PBE run on Hf3Zr2N5 [C2/m], -2.4% uniaxial strain along [001] finished: lattice constant a = 10.05 Å, lattice constant b = 4.574 Å, lattice constant c = 7.030 Å, density = 11.19 g/cm³, mean distance to the nearest neighbour = 2.230 Å, shortest distance from Hf to its first shell of neighbours = 2.211 Å
PBEsol run on PtZn [P6₃/mmc] finished: density = 13.09 g/cm³, mean distance to the nearest neighbour = 2.554 Å, lattice constant a = 3.740 Å, lattice constant c = 5.454 Å, mean distance from the Zn site to its 6 nearest neighbours = 2.554 Å
LAK run on cotunnite-type strontium dihydride [Pnma] finished: theoretical smallest direct gap = 4.565 eV
r²SCAN run on BaCdAsF [P4/nmm] finished: hole mass (harmonic mean over directions) = 0.424 m_e
PBE run on zinc-blende CdTe [F-43m], +1% uniaxial strain along [111] finished: lowest optical phonon at the zone centre (negative if imaginary) = 128.2 cm⁻¹
PBE run on LaFePS [P4/nmm] finished: density of states within about 0.2 eV of the Fermi level = 0.547 states/eV per atom
SevenNet-0 (machine-learned potential) run on cadmium metastannate [Cm] finished: formation energy = -1.36 eV per atom
AM05 run on BiVSe₄ [P-6m2], +0.5% biaxial strain parallel to (0001) finished: magnetic moment = 0.14 μB per atom
PBE run on Co2B [I4/mcm], -1.5% biaxial strain in the (001) plane finished: volume = 8.6 Å³ per atom; vs measured: unstrained Co2B (I4/mcm): volume 8.85 Å³/atom (diffraction)
PBEsol run on aluminium monosulfide, two-dimensional structure finished: electron affinity = 3.59 eV
LDA run on Cd₂Hg₃ZnTe₆ [P3m1], 40% unlike-species pairs, P3m1 ordering (remark: doubtful: it includes the strain energy of another functional's geometry) finished: energy relative to the P3m1 order with 20% unlike pairs = 1.093 meV/atom
BLYP run on VTaO₂Se₂ [Cmmm] (remark: doubtful: the average over energy may be far from the value at the Fermi level itself, and can even change the other way) finished: density of states within about 0.4 eV of the Fermi level = 0.518 states/eV per atom
Tersoff (force field) run on SiGe [Pmma], under biaxial strain of +2.4% in the (100) plane, other dimensions fixed finished: energy relative to the unstrained cell = 15.30 meV/atom, mean in-plane stress, positive in tension = 4.552 GPa
PET-MAD-S 1.6 (machine-learned potential) run on ilmenite-type ZnGeO3 [R-3] (remark: without LO-TO splitting) finished: highest zone-center phonon = 705 cm⁻¹
PET-OMAD-S+D3(BJ) (machine-learned potential) run on BaCl2 [P-62m] finished: elastic Debye temperature = 221.5 K
rev-vdW-DF2 run on Pb₈S₃Se₅ [Pm], +0.8% biaxial strain parallel to (001) finished: energy relative to the unstrained cell = 1.287 meV/atom, mean in-plane stress, positive in tension = 0.960 GPa
LDA run on FeZnTe₂ [R3m] (remark: not the ground state) finished: density of states at the Fermi level = 1.417 states/eV per atom, mean Fermi velocity = 1.666 10⁵ m/s, spin polarisation near the Fermi level = -72.59 %, largest spin moment on one atom = 2.551 μB
PBEsol run on HfRe2 [P63/mmc], +1.5% biaxial strain in the (0001) plane finished: volume = 17.1 Å³ per atom
rev-vdW-DF2 run on alpha-stannous selenide, uniaxial strain ε = +1.5% along [100] (remark: doubtful: the k-points may have missed a band edge, or a crossing of bands) finished: electron effective mass = 0.20 electron masses
r²SCAN run on PtNiSi₂ [Pmc2₁], P = 10 GPa finished: density of states within about 0.2 eV of the Fermi level = 0.204 states/eV per atom
PBEsol run on CaZnO₂ [P-4m2], -1.5% biaxial strain parallel to (001) finished: volume = 13.1 Å³ per atom
LDA run on GaAlAs₂ [Cm] finished: density = 4.622 g/cm³, mean distance to the nearest neighbour = 2.427 Å, lattice constant a = 20.57 Å, lattice constant b = 3.962 Å, lattice constant c = 6.522 Å, β of the conventional cell = 90.00 °
PBE run on disilver telluride [F-43m], P = 0.5 GPa finished: lattice constant a = 6.618 Å, density = 7.869 g/cm³, mean distance to the nearest neighbour = 2.866 Å, shortest distance from Ag to its first shell of neighbours = 2.866 Å, longest distance from Ag to its first shell of neighbours = 2.866 Å, change in volume = -0.824 %; vs measured: Ag2Te (P21/c) at ambient pressure: density 8.318 g/cm³ (artificial material, specific gravity)
PBEsol run on SnCSi₆ [R3m] finished: density = 3.335 g/cm³, mean distance to the nearest neighbour = 2.158 Å, lattice constant a = 7.465 Å, lattice constant c = 9.261 Å, mean distance from the C site to its 4 nearest neighbours = 2.066 Å